| Crystal | Space group | Case | measured | Theory | Remark | Result |
|---|---|---|---|---|---|---|
| Sc2TcPt | Fm-3m | - | - | phonons alone in PBEsol, at 300 K | - | 300 K mean free path of conduction electrons 16.0 nm |
| BaZnAsF | P4/nmm | - | - | DFT-r2SCAN | - | isotropic average of the lattice thermal conductivity tensor at 300 K without isotopic disorder (phonon Boltzmann equation, r2SCAN meta-GGA) 4.15 W/(m·K); fractional four-phonon contribution to the inverse lifetime of heat-carrying phonons at 300 K from Boltzmann transport theory at the r2SCAN level 7 % |
| D023 TiAl3 | - | - | - | r²SCAN with the coupling to phonons | - | electronic specific heat coefficient γ calculated with r2SCAN 3.42 mJ/(mol K²) |
| Na3AlAs2 | Ibam | - | - | DD-r²SCANH with spin-orbit coupling | - | calculated energy band gap 2.24 eV |
| CuAuAl2Te4 | I-42m | - | - | DFT-r2SCAN | - | magnetic moment per atom 0.00 μ_B/atom |
| Li2CaPb | Fm-3m | - | - | r²SCAN with spin-orbit coupling | - | band gap calculated with r2SCAN including spin-orbit coupling 0.00 eV; topological Eg (r2SCAN) 0.00 eV |
| Cu2P2SeS | Cc | - | - | DFT-r2SCAN | without LO-TO splitting | maximum zone-center phonon frequency (no LO-TO splitting) 459 cm^-1 |
| Na3PO2S2 | Cm | gap: G0W0 | - | the Bethe-Salpeter equation (on r²SCAN's bands) | - | BSE-calculated electron–hole binding energy of the lowest-lying spin-singlet exciton 1.614 eV; energy of the first bright exciton relative to the lowest singlet exciton 0.000 meV; first bright exciton's total oscillator strength 0.23 per nm³; oscillator strength f of the lowest-energy bright exciton, maximized over light polarization 0.7 per nm³; energy of the lowest singlet exciton relative to the lowest triplet 500.9 meV |
| BaNi2B2C2 | I4/mmm | - | - | DFT-PBE | - | magnetic moment per atom 0.00 μ_B/atom |
| K2Pb2O3 | I2_13 | - | - | r²SCAN+rVV10 | - | E_form -1.45 eV/atom |
| MoBeB | Cmcm | - | - | DFT-r2SCAN | - | E_form -0.22 eV/atom |
| rhombohedral CsGeCl3 | - | - | - | r²SCAN+rVV10 | - | mean atomic volume 30.8 Å^3/atom |
| LaBeGeH | P3m1 | temperature: 300 | - | self-consistent phonons (a learned potential corrected by r²SCAN, on DFT's structure as the potential relaxed it when warm) | - | lowest static phonon frequency in the supercell at 300 K (SCPH, r2SCAN-corrected potential) 59 cm^-1; lowest cell-doubling ω_static (SCPH, 300 K, r2SCAN-corrected MLP) 103 cm^-1; static ω(Γ) of the lowest optical branch at T = 300 K (SCPH, ML potential corrected to r2SCAN) 153 cm^-1; SCPH static frequency of the lowest Γ-point optical mode (if polar) at 300 K with an r2SCAN-corrected MLIP 153 cm^-1; anharmonicity score σ^A at 300 K from SCPH using an r2SCAN-corrected MLIP 0.33; SCPH volume V at T = 300 K with an interatomic potential corrected to the r2SCAN level 16.17 Å^3/atom |
| KCu2VS4 | Ama2 | temperature: 300 | - | DFT-r2SCAN | - | fractional four-phonon contribution to the inverse lifetime of heat-carrying phonons at 300 K from Boltzmann transport theory at the r2SCAN level 37 %; Λ50 at 300 K (phonon BTE, r2SCAN) 4.1 nm |
| sphene (CaTiSiO5) | C2/c | - | - | G0W0 with the Bethe-Salpeter equation (from r²SCAN) | - | lowest direct excitonic transition energy from G₀W₀ and the Bethe–Salpeter equation 4.35 eV; calculated exciton binding energy included in the optical gap 1.11 eV |
| CsW3Se9 | P1 | - | - | r²SCAN+rVV10 | - | theoretical density 6.66 g/cc; atomization energy per atom 4.42 eV/atom; total DOS at the Fermi energy 0.101 per eV per atom |
| LiSb | P4/mmm | - | - | r²SCAN+rVV10 | - | magnetic moment per atom 0.00 μ_B/atom |
| CsPbSn4 | P6/mmm | - | - | r²SCAN+rVV10 | - | lowest zone-center optical phonon frequency -17 cm^-1; ω_max(Γ) without LO-TO splitting 136 cm^-1 |
| TlBi3O4I2 | Amm2 | gap: HSE06, wavelength: 1550, thickness: 500 | - | HSE06, changed by as much as spin-orbit coupling changes PBE's | - | calculated band gap with SOC 1.94 eV |
| Sc2InC MAX phase | - | - | - | DFT-PBEsol | - | mean atomic volume 18.1 Å^3/atom |
| Rb2PtSb2 | Cmcm | - | - | r²SCAN+rVV10 | - | mean atomic volume 34.9 Å^3/atom |
| Tl4(OH)Cl3 | R3 | - | - | DFT-r2SCAN | - | electronic dielectric permittivity εel (r2SCAN meta-GGA) 4.53 |
| CsNiP | Cmcm | - | - | r²SCAN+rVV10, from the Fermi surface | - | average plasma frequency ωp 3.08 eV |
| K2BaCu3Sb3 | R-3c | - | - | r²SCAN+rVV10 | - | magnetic moment per atom 0.00 μ_B/atom |
| InI | Cmcm | - | density = 5.32 g/cm³ | DFT-PBEsol | - | theoretical density 5.80 g/cc |
| Li3RaHg2 | P6/mmm | - | - | r²SCAN, for the best-conducting or the mean polarisation | - | lowest plasmon energy ħω_p (highest-conductivity or averaged polarization) 4.39 eV |
| Mg6RhAl2 | P-62m | - | - | r²SCAN, for the best-conducting or the mean polarisation | - | lowest plasmon energy ħω_p (highest-conductivity or averaged polarization) 12.32 eV |
| LaWN3 | R3c | - | band gap = 1.2 eV (powder) | DD-r²SCANH with spin-orbit coupling | - | calculated energy band gap 1.84 eV |
| LuScOsPt | F-43m | - | - | DFT-PBEsol | - | magnetic moment per atom 0.00 μ_B/atom |
| PaIr2BeB | I4mm | - | - | DFT-r2SCAN | - | E_form -0.74 eV/atom |
| MgSiTe3 | Fdd2 | - | - | r²SCAN+rVV10 | - | mean atomic volume 32.4 Å^3/atom |
| Lu2NiBeB8 | Amm2 | - | - | DFT-r2SCAN | - | B0 199 GPa |